{"formula": "Li1 S4 Ta2", "case": "isolated sheet", "xc": "PBE+SOC", "theoretical energy gap [eV]": 0.0}
{"formula": "Zn3As2", "sg": "Ia-3", "case": "-2% biaxial strain in the (001) plane", "observed": "unstrained Zn3As2 (tetragonal): band gap 0.93 eV (300 K)", "xc": "B3LYP", "remark": "doubtful: the step to a band edge, which was taken from another method's bands, may not hold here", "theoretical energy gap [eV]": 0.7}
{"formula": "monoclinic Cu5 In3 O4", "sg": "#8", "xc": "DFT (LDA)", "theoretical energy gap [eV]": 0.0}
{"formula": "luzonite-type InGa3As4", "observed": "In0.25Ga0.75As (alloy, F-43m): band gap 1.18 eV (film, strained on GaAs, optical measurement)", "xc": "HSEsol", "theoretical energy gap [eV]": 0.6}
{"formula": "Bi1 Sb1 Te3", "case": "isolated sheet", "xc": "HSE06@PBE", "theoretical energy gap [eV]": 1.2}
{"formula": "rhombohedral Ba1 Br6 Cs4", "sg": "#167", "case": "[11-20] axis strained uniaxially by +3.6%", "xc": "DFT (PBEsol)", "theoretical energy gap [eV]": 4.5}
{"formula": "tetragonal Ce1 Ge2 Ni2", "sg": "#139", "observed": "band gap 0 eV (a metal, no gap)", "xc": "AM05", "theoretical energy gap [eV]": 0.0}
{"formula": "CaB2SnO6", "sg": "R-3", "xc": "DFT (LDA)", "theoretical energy gap [eV]": 3.6}
{"formula": "tetragonal F4 K2 Mn1", "sg": "#139", "xc": "AM05", "theoretical energy gap [eV]": 1.5}
{"formula": "InAl2As3", "sg": "P3m1", "case": "+2.4% uniaxial strain along [0001], other dimensions held", "xc": "GW (G0W0@PBE)", "theoretical energy gap [eV]": 1.1}
{"formula": "trigonal Ge1 Mg1 N2", "sg": "#156", "case": "[0001] axis strained uniaxially by -1.6%", "observed": "Ge1 Mg1 N2 (Pna21): band gap 4.28 eV (film, optical transmittance)", "xc": "hybrid DFT (HSE06)", "theoretical energy gap [eV]": 1.2}
{"formula": "cubic Ir1 Mg1 O6 Sr2", "sg": "#225", "xc": "DFT (PBEsol)", "remark": "not the ground state", "theoretical energy gap [eV]": 0.0}
{"formula": "hexagonal C3 Ge1 Si2", "sg": "#186", "case": "(11-20) plane strained biaxially by -0.8%", "xc": "GFN1-xTB (tight binding)", "theoretical energy gap [eV]": 2.5}
{"formula": "tetragonal N2 O1 Zr2", "sg": "#139", "xc": "RPBE", "theoretical energy gap [eV]": 1.6}
{"formula": "FeB-type HfSi", "sg": "Pnma", "case": "+2% uniaxial strain along [100]", "xc": "rev-vdW-DF2", "theoretical energy gap [eV]": 0.0}
{"formula": "tetragonal B2 C1 Ni2 Y1", "sg": "#139", "observed": "band gap 0 eV (a metal, no gap)", "xc": "DFT (r2SCAN)", "theoretical energy gap [eV]": 0.0}